With MACE-MPA-0 (machine-learned potential), we obtain for BeHgGe<sub>2</sub>As<sub>4</sub> (space group I-4) a formation energy per atom of -0.03 eV/atom. With DFT-PBEsol, we obtain for DyCuOSe (space group P4/nmm) a net magnetization of 1.25 μB per atom. With DFT-PBEsol, we obtain for LaLuK<sub>2</sub>F<sub>8</sub> (lanthanum lutetium potassium fluoride) (space group P4/mmm) (1 + 1 superlattice) a crystal density of 4.796 g/cm3, an average distance from each atom to its closest neighbor of 2.394 Å, a cell length a of 3.904 Å, a c of 12.36 Å, a mean La–neighbor distance (8 nearest neighbors) of 2.384 Å and a mean Lu–neighbor distance (8 nearest neighbors) of 2.302 Å. With DFT (LDA), we obtain for a 2D slab of SnHgSe<sub>2</sub> (tin mercury selenide) (two layers, turned 180°, Se over Sn) (remark: doubtful) a vacuum work function of 4.43 eV. With hybrid DFT (HSE06), we obtain for Zr2Mn2Zn6CuHg (space group R3m) (1 + 1 superlattice) a computed energy band gap of 0.00 eV. With PET-MAD-S 1.6 (machine-learned potential), we obtain for BaSr<sub>3</sub>In<sub>4</sub>As<sub>2</sub>P<sub>2</sub> (space group I4mm) (1 + 1 superlattice) a formation energy per atom of -0.86 eV/atom. With DFT (r2SCAN), we obtain for MgCdZnHgSe<sub>4</sub> (space group Pm) (2 + 2 superlattice) an electron effective mass of 0.11 m_0. Calculations on Ta4ReWMnCr (space group Pm) (2 + 2 superlattice) with r2SCAN+rVV10 yield a V/N of 15.4 Å3/atom. With MACE-MPA-0 (machine-learned potential), we obtain for MnPdAl2 (space group P4/mmm) (remark: doubtful: it relaxed to a cell whose proportions differ from the given one's by over 8%) a compression modulus of 112 GPa. With r2SCAN+rVV10, we obtain for intermetallic ZrNiCuAl (space group P-3m1) a formation energy per atom of -0.52 eV/atom. With v2-sregTM, we obtain for BaAg2 (space group P6/mmm) a N(E) within ~0.4 eV of E<sub>F</sub> of 0.453 states/eV per atom. Calculations on intermetallic ScCo<sub>2</sub>AlGa (space group Cmmm) (1 + 1 superlattice) with DFT (r2SCAN) yield a N(E) within ~0.4 eV of E<sub>F</sub> of 0.609 states/eV per atom. With DFT (LDA), we obtain for a 2D slab of Mn<sub>2</sub>Ga<sub>2</sub>Se<sub>5</sub> (manganese gallium selenide) (two layers, parallel, Se over Se) (remark: doubtful) a spin polarization near E<sub>F</sub> of -4.63 %. With AM05, we obtain for B2 CoAl (remark: doubtful: the average over energy may be far from the value at the Fermi level itself, and can even change the other way) a N(E) within ~0.4 eV of E<sub>F</sub> of 0.509 states/eV per atom. Calculations on Cs<sub>2</sub>MoI<sub>6</sub> (cesium molybdenum iodide) (space group P-3m1) with DFT (r2SCAN) yield a formation energy per atom of -1.14 eV/atom. With hybrid DFT (HSE06), we obtain for Sr<sub>4</sub>GeSi<sub>3</sub> (space group Pmm2) a computed energy band gap of 0.00 eV. With DFT (r2SCAN), we obtain for intermetallic YCd<sub>3</sub> (space group Fm-3m) a N(E) within ~0.4 eV of E<sub>F</sub> of 0.301 states/eV per atom. Calculations on Ti3Zn (space group Pm-3m) with TPSS yield a N(E) within ~0.4 eV of E<sub>F</sub> of 1.205 states/eV per atom. Calculations on HfTiPd<sub>2</sub>Ni<sub>2</sub>Al<sub>2</sub> (space group P-4m2) (1 + 1 superlattice) with MACE-MPA-0 (machine-learned potential) yield a shear modulus (VRH average) of 27.68 GPa, a polycrystalline Young's modulus (Hill) of 78.11 GPa, a ν<sub>VRH</sub> of 0.411, an aggregate compressional wave velocity V<sub>P</sub> of 4.613 km/s, a polycrystalline transverse sound velocity of 1.794 km/s and an elastic Debye temperature θ<sub>D</sub> of 247.0 K. With N12-SX, we obtain for PbS<sub>2</sub> (lead sulfide) (space group I4/mcm) a computed energy band gap of 0.69 eV. Calculations on BaPt<sub>2</sub>CuAgAu (space group Cccm) (1 + 1 superlattice) with DFT (r2SCAN) yield a mean Ag–neighbor distance (8 nearest neighbors) of 2.859 Å. Calculations on MoWCr4 (space group Pmma) (2 + 2 superlattice) with DFT (r2SCAN) yield a mean Mo–neighbor distance (16 nearest neighbors) of 2.832 Å. With DFT (r2SCAN), we obtain for intermetallic LaCuAuGa<sub>2</sub> (space group I-4m2) a crystal density of 9.071 g/cm3, an average distance from each atom to its closest neighbor of 2.694 Å, a cell length a of 4.412 Å, a c of 10.14 Å and a mean Ga–neighbor distance (5 nearest neighbors) of 2.542 Å. With DFT-PBEsol, we obtain for Y<sub>2</sub>Pt<sub>4</sub>PbGe (yttrium platinum lead germanide) (space group P-6m2) (2 + 2 superlattice) a V/N of 19.4 Å3/atom. With DFT-PBEsol, we obtain for Cs<sub>2</sub>Cu<sub>2</sub>SSe (space group Amm2) a formation energy per atom of -0.73 eV/atom. Calculations on RbAuC<sub>2</sub> (rubidium gold carbide) (space group P4<sub>2</sub>/mmc) with DFT (r2SCAN) yield a computed energy band gap of 2.22 eV. With MS0, we obtain for SiGeO4 (space group I-4) (1 + 1 superlattice) (remark: doubtful) a directionally averaged hole effective mass (harmonic mean) of 5.011 m_0. With WC, we obtain for Zr2Ti2Mn3Rh (space group P4mm) (2 + 2 superlattice) (remark: doubtful: the result may owe much to the strain of another method's geometry) a net magnetization of 0.49 μB per atom. With PBEsol+DMFT, we obtain for CsCl-type RuSi a largest persistent d-electron local moment in the paramagnet of 0.000 μ_B, a maximum instantaneous local moment of a d shell of 1.400 μ_B and an effective mass enhancement of 1.056. Calculations on B19 TiPd (space group Pmma) with DFT-PBEsol yield a cell length a of 4.526 Å, a unit cell dimension b of 2.761 Å, a c of 4.836 Å, a crystal density of 8.479 g/cm3, an average distance from each atom to its closest neighbor of 2.705 Å and a mean Pd–neighbor distance (12 nearest neighbors) of 2.773 Å. Experiment gives it a = 4.56 Å (powder, X-ray diffraction, on the paper's own axes). With DD-PBE0+SOC, we obtain for CdHgC<sub>2</sub>N<sub>4</sub> (space group P-3m1) (3 + 3 superlattice) a computed energy band gap of 2.43 eV. With rigid-ion Morse (force field), we obtain for Sr<sub>2</sub>SiGeO<sub>6</sub> (space group Pmma) (2 + 2 superlattice) a V/N of 10.8 Å3/atom.